When ordered Mg0.6Zn0.4O [R-3m, No. 166] ((0001) biaxial strain, ε = -0.8%) is calculated with PET-OMAD-S (machine-learned potential), the directionally averaged lattice thermal conductivity κL at 300 K is 9.663 W/(m·K), the κph(300 K) perpendicular to the c axis is 11.20 W/(m·K), the κL,c(300 K) is 6.586 W/(m·K) and the mean phonon thermal conductivity κph at 300 K, excluding phonon-isotope scattering is 9.929 W/(m·K). When Al4N2PAs [I-4] is calculated with PET-OMat-S (machine-learned potential), the directionally averaged lattice thermal conductivity κL at 300 K is 37.63 W/(m·K), the κph(300 K) perpendicular to the c axis is 39.56 W/(m·K), the κL,c(300 K) is 33.78 W/(m·K) and the mean phonon thermal conductivity κph at 300 K, excluding phonon-isotope scattering is 37.64 W/(m·K). Experiment gives CdGeP2 (I-42d) a thermal conductivity of 11 W/(m K) (300 K). Experiment gives CdGeP2 (chalcopyrite, I-42d) a thermal conductivity of 11 W/(m K) (300 K). We ran PET-OMat-S (machine-learned potential) on CdGeP2 [P-4m2, No. 115] and found that its directionally averaged lattice thermal conductivity κL at 300 K is 15.21 W/(m·K), its κph(300 K) perpendicular to the c axis is 17.13 W/(m·K), its κL,c(300 K) is 11.38 W/(m·K) and its mean phonon thermal conductivity κph at 300 K, excluding phonon-isotope scattering is 16.59 W/(m·K). When AlBN2 [R3m, No. 160] (P = 3 GPa) is calculated with PET-OMat-S (machine-learned potential), the directionally averaged lattice thermal conductivity κL at 300 K is 29.46 W/(m·K), the κph(300 K) perpendicular to the c axis is 24.09 W/(m·K), the κL,c(300 K) is 40.21 W/(m·K) and the mean phonon thermal conductivity κph at 300 K, excluding phonon-isotope scattering is 29.78 W/(m·K). When ScGaCu2O4 [P-3m1] (1 + 1 superlattice) is calculated with PET-MAD-S 1.6 (machine-learned potential), the directionally averaged lattice thermal conductivity κL at 300 K is 14.63 W/(m·K), the κph(300 K) perpendicular to the c axis is 12.15 W/(m·K), the κL,c(300 K) is 19.61 W/(m·K) and the mean phonon thermal conductivity κph at 300 K, excluding phonon-isotope scattering is 14.86 W/(m·K). When InSe (R3m) is measured, the thermal conductivity is 8.5 W/(m K) (in the basal plane, 295 K, beam-offset time-domain thermoreflectance), the thermal conductivity is 8.5 W/(m K) (γ, in the basal plane) and the thermal conductivity is 0.76 W/(m K) (γ, along c). We ran PET-OMAD-S+D3(BJ) (machine-learned potential) on rhombohedral InSe and found that its directionally averaged lattice thermal conductivity κL at 300 K is 5.581 W/(m·K), its κph(300 K) perpendicular to the c axis is 7.443 W/(m·K), its κL,c(300 K) is 1.856 W/(m·K) and its mean phonon thermal conductivity κph at 300 K, excluding phonon-isotope scattering is 5.672 W/(m·K). We ran r²SCAN on ordered Mg0.5Zn0.5O [P-6m2, No. 187] (uniaxial strain ε = +0.8% along [1-100]) and found that its directionally averaged lattice thermal conductivity κL at 300 K is 26.47 W/(m·K), its κph(300 K) perpendicular to the c axis is 23.27 W/(m·K), its κL,c(300 K) is 32.88 W/(m·K) and its mean phonon thermal conductivity κph at 300 K, excluding phonon-isotope scattering is 27.52 W/(m·K). We ran PET-OMat-S (machine-learned potential) on NaCaAs [F-43m, No. 216] and found that its directionally averaged lattice thermal conductivity κL at 300 K is 5.456 W/(m·K) and its mean phonon thermal conductivity κph at 300 K, excluding phonon-isotope scattering is 5.487 W/(m·K).